formula  symmetry  system  functional  remark  result  observed
titanium nitride  Fm-3m, #225  lattice parameters set to ScN values  LAK  without LO-TO splitting  top zone-centre optical mode 360 cm⁻¹  -
Mn2PtNi5  P4/mmm, #123  -3% axial strain along [100] at fixed cross-section  DFT-PBEsol  -  average DOS within approximately ±0.2 eV of the Fermi level 1.107 states/eV per atom; spin polarization near the Fermi level 15.72 %; maximum site-projected spin moment 3.156 μB; strain energy 10.34 meV per atom; stress along the uniaxial loading direction (positive for tension) -9.590 GPa  -
TiWO5  Pmn21, #31  at 6 gigapascals  DFT-PBEsol  -  volume 12.7 Å^3/atom  -
ordered Hf0.25Ti0.75Se1.5S0.5  -  nanosheet  DFT (LDA)  doubtful  electron work function 5.62 eV  -
AgCoHf2F11  C2/m  -  DFT-r2SCAN  -  net magnetic moment μ 0.20 μ_B/atom  -
ZnTe  P63mc  -  DFT-r2SCAN  without LO-TO splitting  top zone-centre optical mode 195 cm⁻¹  ZnTe (zinc blende, F-43m): highest zone-centre phonon = 177 cm⁻¹ (single crystal, 300 K, off-resonance Raman)
Ga3Al2PAs4  R3m  -  GFN1-xTB (tight binding)  -  volume 22.8 Å^3/atom  -
PdAuSn4Sb4  C222, #21  uniaxial [010] strain of -1.2%  MACE-MPA-0 (machine-learned potential)  -  volume 26.1 Å^3/atom  -
ZrWMo2N4  P-3m1, #164  -  DFT-PBEsol  doubtful: the k-mesh, or the interpolation on it, may be too coarse  average DOS within approximately ±0.2 eV of the Fermi level 0.393 states/eV per atom  -
Al3As2Sb  P3m1, #156  -  DFT-PBE  -  harmonic average of the effective mass of holes over crystal directions 0.219 m₀; Hill-averaged shear modulus G_H 35.13 GPa; Young's modulus (Voigt–Reuss–Hill average) 88.13 GPa; elastic stiffness constant C11 111.8 GPa; elastic stiffness constant C12 35.64 GPa  -
Pb3CdSn2Te6  Cmmm, #65  -  SevenNet-0 (machine-learned potential)  -  B_0 37 GPa  -
tetragonal ZrOS  P4/nmm  -  DFT-HSE06  -  calculated E_g 1.63 eV  -